Simulation summary

Q: What does DFT (PBE) give for WMoN2 [No. 164] ((0001) plane strained biaxially by +3%)?
A: The average volume per atom is 10.6 A^3/atom.

Q: What does DFT (PBE) give for CdInGaO4 [No. 74] ((100) plane strained biaxially by -2.25%)?
A: The conduction-band effective mass is 0.17 m0.

Q: What does WC give for Mn2SnS4 [No. 65] ((001) plane strained biaxially by +1.2%)?
A: The net magnetic moment μ is 0.00 μ_B/atom.

Q: What does DFT (PBEsol) give for Fe3Si [Fm-3m]?
A: The density of electronic states g(E) within roughly 0.2 eV on either side of the Fermi level is 0.830 states/eV per atom, the mean magnitude of the group velocity on the Fermi surface is 2.204 10⁵ m/s, the spin polarization ratio near the Fermi energy is 4.00 % and the maximum atom-resolved spin moment is 2.450 μB.
As measured, it has an ordered moment of 1.2 μB (for Fe).

Q: What does DFT (LDA) give for InBAl2Sb4 [No. 6]?
A: The K0 is 61 GPa.

Q: What does DFT (PBEsol) give for SrAuMnAs2 [I-4m2] (+3.6% shear strain between [001] and [100])?
A: The calculated energy band gap is 0.00 eV.

Q: What does WC give for La2CrO6 [No. 121] ((001) plane strained biaxially by -0.5%) (remark: doubtful)?
A: The reciprocal of the direction-averaged inverse hole effective mass is 2.353 m0.

Q: What does PBE+U give for double perovskite Ho2MnNiO6?
A: The formation energy from the elements is -2.88 eV per atom.

Task: estimate the Vashishta (force field) result for 27R-SiC ([11-20] axis strained uniaxially by +1.6%).
Answer: strain energy Es 2.662 meV atom⁻¹ and σ (uniaxial, tension positive) 5.104 GPa

Q: What does hybrid DFT (HSE06) give for ferroelectric LiTaO3 [No. 161]?
A: The calculated energy band gap is 5.25 eV.
When it is measured, the band gap is 4.8 eV (powder, UV-vis diffuse reflectance).

Q: What does r²SCAN+rVV10 give for SnSiGe2 [No. 160]?
A: The density of electronic states g(E) within roughly 0.2 eV on either side of the Fermi level is 0.032 states/eV per atom.

Task: estimate the r²SCAN+rVV10 result for SnReS4 [P2/m] (at 6 GPa).
Answer: lattice constant a 5.149 angstrom, b-axis lattice constant 3.319 angstrom, c lattice constant 6.404 angstrom, density ρ 6.583 g/cm^3, mean nearest-neighbor separation 2.397 angstrom and minimum first-shell distance around Sn 2.557 angstrom

Task: estimate the PBE+U result for Gd2CdO2Se2 [No. 137].
Answer: formation energy from the elements -2.64 eV per atom

Q: What does DFT (r2SCAN) give for SnCO4 [No. 82]?
A: The average volume per atom is 12.3 A^3/atom.

Q: What does r²SCAN+rVV10 give for Sc2InGaS6 [No. 8] (biaxially strained by +2% in the (001) plane, cell otherwise fixed)?
A: The conduction-band effective mass is 0.81 m0.

Task: estimate the DFT (LDA) result for Nb2PtCu [No. 123] (with the lattice vectors of Zr2PtCu).
Answer: density of electronic states g(E) within roughly 0.2 eV on either side of the Fermi level 1.313 states/eV per atom and mean magnitude of the group velocity on the Fermi surface 2.556 10⁵ m/s

Task: estimate the DFT (r2SCAN) result for MoTiN2 [No. 187].
Answer: formation energy from the elements -1.11 eV per atom

Q: What does DFT (PBEsol) give for Al4PAs3 [No. 25] ((001) plane strained biaxially by -2.4%)?
A: The lattice constant a is 3.889 angstrom, the b-axis lattice constant is 7.780 angstrom, the c lattice constant is 5.756 angstrom, the density ρ is 3.467 g/cm^3, the mean nearest-neighbor separation is 2.400 angstrom and the minimum first-shell distance around P is 2.365 angstrom.

Task: estimate the PET-OMat-S (machine-learned potential) result for ZnTe [No. 63].
Answer: formation energy from the elements -0.16 eV per atom
In experiments on ZnTe (F-43m), the formation enthalpy is -120 kJ/mol (298 K, thermochemical tables).

Q: What does PBE+D3(BJ) give for TaMoSe4 [Cm] (-1% biaxial strain in the (100) plane)?
A: The lattice constant a is 12.61 angstrom, the b-axis lattice constant is 3.325 angstrom, the c lattice constant is 5.772 angstrom, the density ρ is 8.234 g/cm^3, the mean nearest-neighbor separation is 2.546 angstrom and the minimum first-shell distance around Se is 2.538 angstrom.

Q: What does SevenNet-0 (machine-learned potential) give for Pt3Cu4Al5 [No. 35] (remark: doubtful: it relaxed to a cell whose proportions differ from the given one's by over 8%)?
A: The average volume per atom is 14.4 A^3/atom.

Task: estimate the DFT (PBEsol) result for Sc2MgO4 [R3m] (at 2.5 GPa).
Answer: relative volume change -1.635 %

Task: estimate the vdW-DF-C09 result for MgNiTi2O6 [No. 146] (at 5 gigapascals).
Answer: maximum atom-resolved spin moment 1.488 μB

Task: estimate the DFT (PBE) result for a free-standing 2D crystal of WMoS4 (-1.5% in-plane biaxial strain).
Answer: VBM depth below vacuum 5.77 eV